| Compound | Space group | measured | Functional | Remark | Result |
|---|---|---|---|---|---|
| Na2NiPbO4 | P2/m | - | PBEsol | - | shear modulus (Hill average) 57.58 GPa; Young's modulus (Hill average) 144.5 GPa; largest spin moment on one atom 1.548 μB; Poisson's ratio (Hill average) 0.255 |
| AlIrRuTi | No. 216 | - | MACE-MPA-0 (machine-learned potential) | - | shear modulus (Hill average) 116.8 GPa; Young's modulus (Hill average) 303.8 GPa; elastic constant C11 399.0 GPa; elastic constant C12 180.2 GPa; elastic constant C44 122.0 GPa; Poisson's ratio (Hill average) 0.300 |
| Hf2ZrRu3Co3Al3 | Imm2 | - | r²SCAN | - | shear modulus (Hill average) 115.4 GPa; Young's modulus (Hill average) 290.2 GPa; energy of mixing from HfRuCoAl and ZrRuCoAl in the F-43m structure 0.286 meV/atom; Poisson's ratio (Hill average) 0.258; longitudinal speed of sound in a polycrystal 6.029 km/s; transverse speed of sound in a polycrystal 3.444 km/s |
| ordered Ta0.25Nb0.75Mo | No. 10 | - | PET-OMat-S (machine-learned potential) | - | shear modulus (Hill average) 57.64 GPa; Young's modulus (Hill average) 158.6 GPa; Poisson's ratio (Hill average) 0.376; longitudinal speed of sound in a polycrystal 5.297 km/s; transverse speed of sound in a polycrystal 2.360 km/s; elastic Debye temperature 308.8 K |
| MgO4SnZn | No. 74 | - | SevenNet-0 (machine-learned potential) | - | shear modulus (Hill average) 48.80 GPa; Young's modulus (Hill average) 130.6 GPa; Poisson's ratio (Hill average) 0.338; longitudinal speed of sound in a polycrystal 6.131 km/s; transverse speed of sound in a polycrystal 3.033 km/s; elastic Debye temperature 440.5 K |
| Cs2BiF6 | Fm-3m | - | SevenNet-0 (machine-learned potential) | - | shear modulus (Hill average) 3.40 GPa; Young's modulus (Hill average) 9.04 GPa; elastic constant C11 13.12 GPa; elastic constant C12 6.69 GPa; elastic constant C44 3.53 GPa; Poisson's ratio (Hill average) 0.330 |
| lead telluride (PbTe) | No. 194 | PbTe (Fm-3m): shear modulus 21.1 GPa (300 K, from measured sound speeds, ultrasonic pulse-echo); PbTe (cubic, Fm-3m): Young's modulus 56 GPa (polycrystal, 293 K) | r²SCAN | - | shear modulus (Hill average) 21.63 GPa; Young's modulus (Hill average) 55.22 GPa; elastic constant C11 56.91 GPa; elastic constant C12 27.91 GPa; elastic constant C13 32.72 GPa; elastic constant C33 75.38 GPa |
| Mn8Nb2TiZr | No. 156 | - | MACE-MPA-0 (machine-learned potential) | - | shear modulus (Hill average) 48.44 GPa; Young's modulus (Hill average) 133.0 GPa; highest zone-centre vibration of the computed cell 283.4 cm⁻¹; energy of mixing from ZrNbMn4 and TiNbMn4 in the P-3m1 structure 5.159 meV/atom; Poisson's ratio (Hill average) 0.373; longitudinal speed of sound in a polycrystal 5.495 km/s |
| ordered Ta1.75Nb0.25Au | No. 107 | - | PET-MAD-S 1.6 (machine-learned potential) | - | shear modulus (Hill average) 53.80 GPa; Young's modulus (Hill average) 145.7 GPa; highest zone-centre vibration of the computed cell 188.5 cm⁻¹; energy of mixing from Nb2Au and Ta2Au in the P4/nmm structure -1.448 meV/atom; Poisson's ratio (Hill average) 0.354; longitudinal speed of sound in a polycrystal 3.768 km/s |
| AgAu2CuGa4O8 | No. 12 | - | MACE-MPA-0 (machine-learned potential) | - | shear modulus (Hill average) 47.35 GPa; Young's modulus (Hill average) 126.1 GPa; highest zone-centre vibration of the computed cell 577.3 cm⁻¹; energy of mixing from AgAu3Ga4O8 and Cu3AgGa4O8 in the R-3m structure 5.334 meV/atom; Poisson's ratio (Hill average) 0.332; longitudinal speed of sound in a polycrystal 4.798 km/s |
| Mn3FePt4Ni5 | Cm | - | PET-OMat-S (machine-learned potential) | not the ground state | shear modulus (Hill average) 73.21 GPa; Young's modulus (Hill average) 191.2 GPa; highest zone-centre vibration of the computed cell 259.2 cm⁻¹; energy of mixing from Fe4Pt4Ni5 and Mn4Pt4Ni5 in the I4/m structure -1.540 meV/atom; Poisson's ratio (Hill average) 0.306; longitudinal speed of sound in a polycrystal 4.554 km/s |
| HfPt2Si2Ta | No. 31 | - | PET-OMAD-S (machine-learned potential) | - | shear modulus (Hill average) 85.92 GPa; Young's modulus (Hill average) 226.4 GPa; highest zone-centre vibration of the computed cell 400.1 cm⁻¹; energy of mixing from HfPtSi and TaPtSi in the Pnma structure -0.270 meV/atom; Poisson's ratio (Hill average) 0.317; longitudinal speed of sound in a polycrystal 4.693 km/s |
| HgSe | Cmc21 | HgSe (F-43m): shear modulus 14.8 GPa (isotropic average of measured elastic constants), Poisson's ratio 0.361 (isotropic average of measured elastic constants), Debye temperature 151 K (from elastic constants, 10 MHz pulse-echo elastic constants) | r²SCAN | - | shear modulus (Hill average) 13.27 GPa; Young's modulus (Hill average) 36.56 GPa; Poisson's ratio (Hill average) 0.378; longitudinal speed of sound in a polycrystal 2.932 km/s; transverse speed of sound in a polycrystal 1.301 km/s; elastic Debye temperature 141.3 K |
| AgMgPdY | No. 216 | - | MACE-MPA-0 (machine-learned potential) | - | shear modulus (Hill average) 9.89 GPa; Young's modulus (Hill average) 28.31 GPa; elastic constant C11 85.23 GPa; elastic constant C12 59.29 GPa; elastic constant C44 8.25 GPa; Poisson's ratio (Hill average) 0.431 |
| LaYO3 | R-3 | - | r²SCAN | - | shear modulus (Hill average) 48.93 GPa; Young's modulus (Hill average) 129.9 GPa; elastic constant C11 230.9 GPa; elastic constant C12 125.1 GPa; elastic constant C13 84.10 GPa; elastic constant C33 139.9 GPa |
| Ba3Sr4 | No. 139 | - | PET-MAD-S 1.6 (machine-learned potential) | - | shear modulus (Hill average) 4.10 GPa; Young's modulus (Hill average) 10.78 GPa; elastic constant C11 9.94 GPa; elastic constant C12 9.41 GPa; elastic constant C13 8.90 GPa; elastic constant C33 14.61 GPa |
| Co2Ni2Pt | No. 12 | - | PET-OMat-S (machine-learned potential) | - | shear modulus (Hill average) 90.26 GPa; Young's modulus (Hill average) 229.9 GPa; Poisson's ratio (Hill average) 0.274; longitudinal speed of sound in a polycrystal 4.906 km/s; transverse speed of sound in a polycrystal 2.738 km/s; elastic Debye temperature 397.8 K |
| GdNb2O8Y | No. 119 | - | SevenNet-0 (machine-learned potential) | - | shear modulus (Hill average) 26.12 GPa; Young's modulus (Hill average) 73.02 GPa; highest zone-centre vibration of the computed cell 876.3 cm⁻¹; energy of mixing from GdNbO4 and YNbO4 in the I41/amd structure 0.534 meV/atom; Poisson's ratio (Hill average) 0.398; longitudinal speed of sound in a polycrystal 5.519 km/s |
| Ba2SnBi2 | C2/m | - | PET-OMat-S+D3(BJ) (machine-learned potential) | - | shear modulus (Hill average) 9.54 GPa; Young's modulus (Hill average) 25.75 GPa; highest zone-centre vibration of the computed cell 141.3 cm⁻¹; Poisson's ratio (Hill average) 0.350; longitudinal speed of sound in a polycrystal 2.434 km/s; transverse speed of sound in a polycrystal 1.171 km/s |
| GeLa4Si3Zn4 | No. 5 | - | MACE-MPA-0 (machine-learned potential) | - | shear modulus (Hill average) 49.55 GPa; Young's modulus (Hill average) 120.0 GPa; highest zone-centre vibration of the computed cell 388.1 cm⁻¹; energy of mixing from LaZnSi and LaZnGe in the I-4m2 structure 1.369 meV/atom; Poisson's ratio (Hill average) 0.211; longitudinal speed of sound in a polycrystal 4.769 km/s |
| CsScCdCl6 | P312 | - | PBEsol | - | shear modulus (Hill average) 5.93 GPa; Young's modulus (Hill average) 15.85 GPa; elastic constant C11 30.63 GPa; elastic constant C12 15.70 GPa; elastic constant C13 11.50 GPa |
| MgRh3In2 | Cmmm | - | PET-OMAD-S (machine-learned potential) | - | shear modulus (Hill average) 74.11 GPa; Young's modulus (Hill average) 190.5 GPa; Poisson's ratio (Hill average) 0.285; longitudinal speed of sound in a polycrystal 4.986 km/s; transverse speed of sound in a polycrystal 2.734 km/s; elastic Debye temperature 362.4 K |
| N8Ti3VZr2 | No. 8 | - | PET-OMat-S (machine-learned potential) | - | shear modulus (Hill average) 150.0 GPa; Young's modulus (Hill average) 368.8 GPa; highest zone-centre vibration of the computed cell 717.9 cm⁻¹; Poisson's ratio (Hill average) 0.229; longitudinal speed of sound in a polycrystal 8.732 km/s; transverse speed of sound in a polycrystal 5.176 km/s |
| AsF5KORb | No. 44 | - | r²SCAN | - | shear modulus (Hill average) 9.19 GPa; Young's modulus (Hill average) 24.25 GPa; energy of mixing from Rb2AsOF5 and K2AsOF5 in the I4mm structure 4.145 meV/atom; Poisson's ratio (Hill average) 0.319; longitudinal speed of sound in a polycrystal 3.142 km/s; transverse speed of sound in a polycrystal 1.620 km/s |